Simulation summary

Formula; Space group; Case; experiment; Theory; Remark; Result
Cl3 Hg1 I1 Pb2; Cm; -; -; HSE; -; calculated band-gap energy 2.36 eV
r-BN; -; at 1.5 GPa; -; DFT-LDA; -; lowest zone-center optical phonon frequency (negative if imaginary) 713.0 cm^-1
Ag1 Cu2; Fd-3m; -; -; AM05+SOC; doubtful: the average over energy may be far from the value at the Fermi level itself, and can even change the other way; density of states within about 0.2 eV of the Fermi energy 0.328 states/eV per atom
Sb2 Se2 Te1; R3m; -; -; optB88-vdW; -; calculated band-gap energy 0.30 eV
Cu1 Mg4 Rh1; I422; +4.5% shear strain between [110] and [001]; -; HSE; -; "density of states within about 0.2 eV of the Fermi energy 0.185 states/eV per atom; E_strain 4.133 meV atom⁻¹; τ 1.649 GPa"
InS; Pnnm; -; band gap = 2.07 eV (β, orthorhombic, indirect); PBEsol+D3(BJ); doubtful: the result may owe much to the strain of another method's geometry; calculated band-gap energy 1.36 eV
C15 NbCo2; Fd-3m; +1% biaxial strain in the (001) plane; -; SCAN; -; density of states within about 0.2 eV of the Fermi energy 1.487 states/eV per atom
In; Im-3m; -; In (I4/mmm): plasma energy = 10.9 eV (unrestricted Drude plus two-Lorentz fit); DFT-LDA; -; "density of states within about 0.4 eV of the Fermi energy 0.442 states/eV per atom; direction-averaged Drude plasma frequency 10.82 eV; orientation-averaged ρλ product 6.799 10⁻¹⁶ Ω m²"